Calculated properties

Experimentally, ZnTe (F-43m) has a volume of 28.22 Å³/atom (diffraction). At the HSE06 level, sphalerite zinc telluride shows a volume of 29.0 Å^3/atom.

According to r2SCAN, the (001) facet of NaTaS5 (No. 14) has a surface energy per unit area of 0.15 J m⁻².